Calculated properties

| Formula | Space group | System | Functional | Result | experiment |
|---|---|---|---|---|---|
| Hf₃Ti₂Se₉Te | P3m1 | - | HSE06 | N(E) within ~0.4 eV of EF 0.158 states/eV per atom | - |
| VMoNi₁₄ | Imm2 | - | r²SCAN+rVV10 | N(E) within ~0.4 eV of EF 1.448 states/eV per atom | - |
| Ru₂In₃Pb | Pmmm | - | r²SCAN+SOC | N(E) within ~0.4 eV of EF 0.541 states/eV per atom; ΔE relative to the Fmmm configuration 3.151 meV/atom | - |
| YZnSn | P6₃/mmc | - | LDA | N(E) within ~0.4 eV of EF 0.209 states/eV per atom | - |
| Hf4GaO8 | F-43m | - | vdW-DF3-opt2 | N(E) within ~0.4 eV of EF 0.232 states/eV per atom | - |
| Y2Ru2O7 | Fd-3m | -1.5% uniaxial strain along [001] | mTASK | N(E) within ~0.4 eV of EF 0.190 states/eV per atom; spin polarization P close to the Fermi level -99.03 %; maximum local spin moment 1.699 μ_B | unstrained Y2Ru2O7 (cubic pyrochlore, Fd-3m): ordered moment = 1.36 μB (for Ru, neutron powder diffraction) |
| AlIn | Fdd2 | - | r²SCAN | N(E) within ~0.4 eV of EF 0.433 states/eV per atom | - |
| Ba₄ZrTaRu₂O₁₂ | R-3m | +1% biaxial strain in the (0001) plane | r²SCAN | N(E) within ~0.4 eV of EF 0.223 states/eV per atom; spin polarization P close to the Fermi level -99.26 %; maximum local spin moment 0.954 μ_B; elastic strain energy 2.073 meV/atom; average in-plane stress (tensile positive) 2.279 GPa | - |